Computed values

Compound	Space group	Case	Method	Calculated E_gap [eV]	measured
PdAsSe	Immm	-	r2SCAN+rVV10	0.00	-
zirconium dialuminide (ZrAl2)	P6/mmm	-	DFT-LDA	0.00	ZrAl2 (P63/mmc): band gap 0 eV (a metal, no gap)
In4AlP2Sb3	R3m	on the lattice of In4AlAs2Sb3	r2SCAN meta-GGA	0.00	-
rock-salt gadolinium mononitride	-	-	GGA-PBE	0.00	GdN (Fm-3m): band gap 0.95 eV (film, 95 nm, optical absorption)
Sc3AlN4	C2/m	-	GGA-PBE	0.31	-
LiCuO2	P3m1	-	PBE+D3	0.00	-
lithium chloride (LiCl)	F-43m	-	B3LYP	7.77	LiCl (NaCl structure, Fm-3m): band gap 9.4 eV
Ta3Se4S2	-	nanosheet	GGA-PBE	0.00	-
CaPbZr2O6	Pmm2	-	GGA-PBE	3.29	-
tetragonal strontium hafnate	-	-	GW (G0W0 from PBEsol)	5.83	SrHfO3 (cubic perovskite, Pm-3m): band gap 6.1 eV
Au2Al	P63/mmc	-	r2SCAN+rVV10	0.00	Au2Al (phase not stated): band gap 0 eV (metallic, no gap)
hafnium titanate (HfTiO4)	P-421m	+1% uniaxial strain along [100], other dimensions held	B3LYP	4.00	HfTiO4 (orthorhombic, Pbcn): optical gap 3.42 eV (film, as deposited, indirect allowed transition, XPS Hf:Ti 0.48:0.52, optical absorption)